First-principles data

## ordered Ta1.5Nb0.5TiC3 (C2)
optB88-vdW results
volume per atom: 10.9 Å³ per atom

## GaFe2P (P2_1), +1.5% (001) biaxial strain
PBEsol results
longest Ga bond length in the first coordination shell: 2.835 Å
perpendicular strain ε⊥ along the (001) normal: -1.343 %

## zirconium diselenide (ZrSe2) (P4_2/nmc)
PBE+D3(BJ) results
crystallographic density Dx: 5.892 g/cm³
average distance from each atom to its closest neighbor: 2.678 Å
lattice parameter a: 4.602 Å
cell parameter along the c axis: 6.630 Å
minimum distance from Zr to any other atom: 2.678 Å
observed: ZrSe2 (hexagonal, P-3m1): density = 5.48 g/cm³

## tellurium (Te) (Pm-3m), -2.4% (001) biaxial strain
PBEsol results
volume per atom: 30.2 Å³ per atom
observed: unstrained Te (P3121): volume = 33.94 Å³/atom (diffraction)

## WMo (Cmmm), -3% biaxial strain in the (001) plane
PBEsol results
volume per atom: 15.0 Å³ per atom

## lutetium tantalate (LuTaO4) (Cmmm)
r2SCAN results
hole effective mass (harmonic mean over directions): 2.181 m_e

## PtIr2TiSi4 (Pm)
PBEsol results
theoretical band gap: 0.00 eV

## ordered Na0.5Li0.5S (P-6m2)
PBE results
formation enthalpy: -0.86 eV atom⁻¹

## WNi (P4/mmm)
LDA results
remark: without LO-TO splitting
top zone-centre optical mode: 230 cm⁻¹

## Zn2STe (P3m1)
LDA results
remark: doubtful: the gap is so narrow that the bands may be crossed or inverted
theoretical lowest direct bandgap: 0.056 eV

## ordered PbS0.5Se0.5 (Pmmn), lattice fixed to that of Sn2SSe
MACE-MPA-0 (machine-learned potential) results
remark: without LO-TO splitting
top zone-centre optical mode: 209 cm⁻¹

## CuIn4 (C2/m)
r2SCAN results
remark: doubtful: it relaxed to a cell whose proportions differ from the given one's by over 8%
theoretical band gap: 0.00 eV

## magnesium metagermanate (MgGeO3) (R32), -1.2% (0001) biaxial strain
SevenNet-l3i5 (machine-learned potential) results
volume per atom: 9.9 Å³ per atom
observed: unstrained MgGeO3 (C2/c): volume = 10.88 Å³/atom (293 K, diffraction)

## arsenic(III) sulfide (As2S3) (C2/m)
MACE-MPA-0+D3(BJ) (machine-learned potential) results
volume per atom: 21.8 Å³ per atom
observed: As2S3 (P21/c): volume = 23.14 Å³/atom (diffraction)

## ordered W0.5Mo0.5SSe (P-6m2), -1.5% (0001) biaxial strain
PBE+D3(BJ) results
softest optical mode frequency at q = 0 (negative if unstable): 32.95 cm⁻¹

## CdHgZnTe3 (P3m1)
MACE-MPA-0 (machine-learned potential) results
formation enthalpy: -0.37 eV atom⁻¹

## 4H-silicon carbide (P6_3mc), +3% (0001) biaxial strain
PBEsol results
remark: without LO-TO splitting
top zone-centre optical mode: 879 cm⁻¹
observed: unstrained SiC (3-layer polytype, F-43m): highest zone-centre phonon = 795 cm⁻¹ (Raman)

## ordered Ta0.25Nb0.75C (Cmmm)
PET-OMat-S (machine-learned potential) results
softest optical mode frequency at q = 0 (negative if unstable): 82.02 cm⁻¹

## TaZrLi (P6_3/mmc)
PBE results
crystallographic density Dx: 8.507 g/cm³
average distance from each atom to its closest neighbor: 2.758 Å
lattice parameter a: 4.758 Å
cell parameter along the c axis: 5.557 Å
mean Zr-site bond distance (CN = 11): 2.934 Å

## Mo4Gd2Si3C3 (Cmcm)
PBE+U results
formation enthalpy: -0.36 eV atom⁻¹

## NaAgO (P4/mmm), at 2.5 GPa
PBE+D3(BJ) results
remark: doubtful
DOS within ~0.2 eV of EF: 0.058 states/eV per atom

## hcp technetium, uniaxial strain ∥ [1-100]: -1.2%
vdW-DF-cx results
DOS within ~0.2 eV of EF: 0.975 states/eV per atom
mean carrier speed at the Fermi energy: 5.255 10⁵ m/s
E_strained − E_unstrained: 2.193 meV per atom
σ (uniaxial, tension positive): -4.334 GPa

## elpasolite cesium sodium lanthanum chloride
PBE0@PBE results
theoretical lowest direct bandgap: 7.276 eV

## ordered Zr0.5Ti0.5Si0.5Ge0.5 (Pmm2)
PET-OMat-S (machine-learned potential) results
formation enthalpy: -0.52 eV atom⁻¹

## beta-copper mercury iodide
r2SCAN results
formation enthalpy: -0.42 eV atom⁻¹

## LuAlO3 (P3m1)
PBEsol results
remark: without LO-TO splitting
top zone-centre optical mode: 747 cm⁻¹

## LiBiO3 (R-3c)
PBE results
volume per atom: 12.4 Å³ per atom

## marcasite iron(II) disulfide (Pnnm), uniaxial strain ∥ [001]: +1.6%
PBE results
me*: 1.49 m_e

## ordered In0.25Ga0.75Se (P3m1), -2% (0001) biaxial strain
r2SCAN+rVV10 results
hole effective mass (harmonic mean over directions): 0.338 m_e
E_strained − E_unstrained: 7.558 meV per atom
mean in-plane stress σ∥ (positive = tensile): -2.450 GPa

## α-VSr2O4 (I4/mmm)
PBEsol results
theoretical band gap: 0.00 eV
observed: VSr2O4 (I4/mmm): band gap = 0.2 eV (film, optical conductivity)

## Na2Li3F5 (I4/mmm), +3% biaxial strain in the (001) plane, other dimensions held
PW91 results
theoretical band gap: 6.69 eV

## In2SbBi (P4mm), -1.2% (110) biaxial strain
LDA results
mean in-plane stress σ∥ (positive = tensile): -0.773 GPa